In experiments on Al0.75Ga0.25N (alloy, wurtzite, P63mc), the band gap is 5.25 eV (film, 300 K, deep-UV photoluminescence). N12-SX gives GaAl3N4 (R3m) (at 4 GPa) a calculated minimum direct energy gap of 4.772 eV.
DFT-PBEsol predicts that NaIn3P2Se2 (P-4m2) has a mean atomic volume of 27.8 Å3/atom.